Task: estimate the r²SCANh result for MgGaAlO₄ in C2/m.
Answer: calculated widest gap near the Fermi level 5.502 eV and calculated gap between filled and empty levels 5.502 eV

Task: estimate the HSE result for a Se_O center (next to 2 Ba and 4 Sr) in ordered Ba₀.₂Sr₀.₈O in C2/m (10% Se).
Answer: calculated widest gap near the Fermi level 4.021 eV and calculated gap between filled and empty levels 4.021 eV

Q: What does HSE give for In4Ga3Sb7 in I-4m2?
A: The calculated widest gap near the Fermi level is 0.338 eV and the calculated gap between filled and empty levels is 0.338 eV.

Task: estimate the HSE result for a Si_Sb center (site 7 of 8) in ordered In₀.₇₅Al₀.₂₅Sb in Cm (1 in 16) (remark: doubtful: the k-mesh, or the interpolation on it, may be too coarse).
Answer: calculated widest gap near the Fermi level 0.724 eV

Task: estimate the HSE result for Lu₂O₂S (lutetium oxysulfide) in P3̄m1.
Answer: calculated widest gap near the Fermi level 4.194 eV and calculated gap between filled and empty levels 4.194 eV
Experiment gives Lu2O2S (P-3m1) a band gap of 4.48 eV (powder, diffuse reflectance).

Task: estimate the r²SCAN0 result for Te substituting for S in β-CuCNS in R3m (1 in 8).
Answer: calculated widest gap near the Fermi level 4.059 eV and calculated gap between filled and empty levels 4.059 eV
As measured, CuCNS (β, R3m) has an optical gap of 3.6 eV (p-type, absorption edge at 345 nm, diffuse reflectance).

Task: estimate the vdW-DF-C09 result for Cu₂PtC₆N₈H₆ in P3̄m1.
Answer: calculated widest gap near the Fermi level 2.379 eV and calculated gap between filled and empty levels 2.379 eV

Q: What does rSCAN give for a Tl_In center in InPS₃Se in P1 (25% Tl)?
A: The calculated widest gap near the Fermi level is 1.731 eV and the calculated gap between filled and empty levels is 1.731 eV.

Task: estimate the HSE result for a Si_Sb center (site 1 of 2) in Ga₇As₅Sb₂ in Cm (1 in 6).
Answer: calculated widest gap near the Fermi level 0.205 eV and calculated gap between filled and empty levels 0.000 eV

Q: What does HSE give for a neutral Va_Ga center (next to 1 As and 3 P) in In₆Ga₂P₃As₅ in P1 (32-atom cell)?
A: The calculated widest gap near the Fermi level is 0.708 eV and the calculated gap between filled and empty levels is 0.000 eV.

Task: estimate the PBE0 result for a Mo_Ti center in tetragonal STO (1 in 8).
Answer: calculated widest gap near the Fermi level 1.726 eV, calculated gap between filled and empty levels 1.667 eV, net spin moment of the cell 2 μB and largest spin moment on one atom 1.118 μB
As measured, undoped SrTiO3 (perovskite, I4/mcm) has a band gap of 3.22 eV (single crystal, 8 K, photoluminescence).

Q: What does HSE06+D3(BJ) give for a Si_Te center in kawazulite (Bi₂Te₂Se) (1 in 14) (remark: doubtful)?
A: The calculated widest gap near the Fermi level is 0.553 eV.
Experiment gives Bi2Te2Se (R-3m) a band gap of 0.3 eV (n-type).

Task: estimate the HSE result for a P_O center (site 1 of 3) in brownmillerite Sr₂In₂O₅ in Ima2 (1 in 20) (remark: doubtful).
Answer: calculated widest gap near the Fermi level 1.322 eV

Q: What does DSH give for a Gd_Ba center in cubic barium tin oxide in Pm3̄m (25% Gd)?
A: The calculated widest gap near the Fermi level is 2.851 eV and the calculated gap between filled and empty levels is 0.000 eV.
In the lab, undoped BaSnO3 (perovskite, Pm-3m) shows a band gap of 3.1 eV.

Q: What does vdW-DF-cx give for MnS₂O₆F₂ (manganese(II) fluorosulfate) in P3̄?
A: The calculated widest gap near the Fermi level is 2.785 eV and the calculated gap between filled and empty levels is 2.785 eV.

Q: What does evGW@r²SCAN give for a Br_Cl center in Cs₂MgMnCl₆ in I4/mmm (1 in 18)?
A: The calculated widest gap near the Fermi level is 6.217 eV and the calculated gap between filled and empty levels is 6.217 eV.

Task: estimate the MN12-SX result for a neutral Te vacancy (next to 2 Be and 2 Cd) in BeCd2SeTe2 in Imm2 (30-atom cell).
Answer: calculated widest gap near the Fermi level 2.175 eV and calculated gap between filled and empty levels 2.175 eV

Task: estimate the HSE result for a Be_Cd center in hexagonal cadmium telluride (1 in 18).
Answer: calculated widest gap near the Fermi level 1.698 eV and calculated gap between filled and empty levels 1.698 eV
Experiment gives CdTe (P63mc) a band gap of 1.47 eV (film, UV-Vis absorption).

Q: What does PBE0 give for a neutral Al_Sc center (site 1 of 3) in ordered Sc₀.₅Al₀.₅N in P4mm (48-atom cell)?
A: The calculated widest gap near the Fermi level is 2.133 eV and the calculated gap between filled and empty levels is 2.133 eV.

Task: estimate the M06-SX result for a Ta_Mo center (site 2 of 3) in WMo₃S₂Se₆ in Pm (1 in 6) (remark: doubtful: the k-mesh, or the interpolation on it, may be too coarse).
Answer: calculated widest gap near the Fermi level 0.600 eV, net spin moment of the cell 0.251 μB and largest spin moment on one atom 0.069 μB

Task: estimate the HSE06+D3(BJ) result for a neutral Hᵢ center in ordered MoS₁.₅Te₀.₅ in P2/m (24-atom cell).
Answer: calculated widest gap near the Fermi level 0.669 eV and calculated gap between filled and empty levels 0.000 eV

Task: estimate the r²SCAN result for BaAg₂SnS₂Se₂ in C2.
Answer: calculated widest gap near the Fermi level 0.654 eV and calculated gap between filled and empty levels 0.654 eV

Task: estimate the HSE result for Ti substituting for In (site 2 of 5) in In5AlP2As4 in P3m1 (5% Ti) (remark: doubtful).
Answer: calculated widest gap near the Fermi level 0.972 eV

Q: What does GGA-PBEsol give for a Ga_Zn center (site 2 of 2) in CdZn₂Te₃ in C222₁ (1 in 8) (remark: doubtful: it relaxed to a cell whose proportions differ from the given one's by over 8%)?
A: The calculated widest gap near the Fermi level is 0.559 eV and the calculated gap between filled and empty levels is 0.000 eV.